DFT results

[r2SCAN meta-GGA] Ni5Ge3 in No. 15 (remark: −0.46 eV on another face): adsorption energy of F by r2SCAN = -0.18 eV
[a hybrid's calculation of manganese's light (HSE06 ΔSCF on r2SCAN+U's structure, scaled to measurement)] diopside (calcium magnesium disilicate) in No. 15: energy of Mn²⁺'s emission = 1.79 eV
[r2SCAN meta-GGA] CoIr2 in Immm, neutral Ir vacancy: change of the net moment by a vacancy = 1.55 μB
[r2SCAN+rVV10] MgBeC in P4/nmm: bulk modulus = 146 GPa
[r2SCAN meta-GGA] ZrMgSb in No. 129: volume = 23.3 Å³/atom
[r2SCAN meta-GGA] AlMn9 in No. 129: largest atomic moment = 3.86 μB, magnetisation = 0.00 T, size of the spin polarisation at Fermi level = 0.00 %
[r2SCAN meta-GGA] Ta48Ge15S in P1: energy of formation = -0.34 eV/atom
[r2SCAN meta-GGA] AlCo5Zr2B2 in No. 127, (310) face: surface energy = 2.82 J/m2
[r2SCAN+rVV10] Ba12Ga3O4 in Im-3: density = 5.03 g/cm³, energy above competing phases = 23 meV/atom, cohesive energy = 3.83 eV/atom, states at Fermi level = 0.44 per eV per atom
[r2SCAN meta-GGA] TcTa2B2 in No. 59: volume = 11.8 Å³/atom
[r2SCAN meta-GGA] Gd8Si4O19 in P21, (10-2) surface: surface energy = 0.87 J/m2
[r2SCAN+rVV10] CuKTeO5 in No. 11, (011) face (remark: may be polar): surface energy = 0.65 J/m2
[DFT (PBEsol)] Ir3Zr3SiP2 in No. 189: bulk modulus = 234 GPa
[r2SCAN meta-GGA] Hf7RuO16 in P1, (111) surface (remark: may be polar): surface energy = 1.37 J/m2
[HSE06 hybrid DFT] BiAgF4 in No. 141: computed band gap = 4.77 eV
[r2SCAN+rVV10] CdMgSiS4 in No. 82: computed least direct gap = 3.28 eV
[r2SCAN meta-GGA] Pd2Y in No. 139: bulk modulus = 110 GPa
[r2SCAN meta-GGA] Os5Hf4Si in No. 123: volume = 16.2 Å³/atom
[r2SCAN+rVV10] UAgRbS3 in No. 63 (remark: the magnetic order is undecided): net moment = 0.33 μB/atom
[r2SCAN+rVV10] WVNa5Se8 in No. 5, (021) face: surface energy = 0.25 J/m2
[r2SCAN meta-GGA] Ni17Rh2O20 in P-1: largest atomic moment = 1.58 μB, magnetisation = 0.06 T, lead of parallel spins over the best other order = -138 meV per magnetic atom
[r2SCAN meta-GGA] AuNi4Ho in No. 216 (remark: 4f moments left out): net moment = 0.23 μB/atom
[r2SCAN+rVV10] Ti2AlSe4 in No. 11: energy of formation = -1.19 eV/atom
[r2SCAN+rVV10] PtAs2 (platinum diarsenide) in No. 205: density = 10.66 g/cm³, energy above competing phases = -352 meV/atom, cohesive energy = 4.68 eV/atom; vs observed: density 10.58 g/cm³ (sperrylite, natural crystal)
[r2SCAN meta-GGA] Ca2Sb in No. 139: computed least direct gap = 0.21 eV
[r2SCAN meta-GGA] MoScBaKO6 in No. 131, (001) face: ionization energy = 4.27 eV
[DD-r2SCANH with spin-orbit coupling] CuYSe2 in No. 62: computed band gap = 2.26 eV
[r2SCAN meta-GGA] TiHgS2 in No. 166: density = 5.63 g/cm³, cohesive energy = 3.87 eV/atom, states at Fermi level = 0.291 per eV per atom
[r2SCAN meta-GGA] Pt2Pd5IrCo2 in No. 123: shear modulus = 78 GPa, Young's modulus = 208 GPa
[r2SCAN+rVV10] CdCu2SiSe2S2 in No. 5: volume = 20.4 Å³/atom
[r2SCAN meta-GGA] Ca3Sn2O7 in Amm2: energy of formation = -2.58 eV/atom
[r2SCAN+rVV10] W3TeS5 in No. 36: net moment = 0.00 μB/atom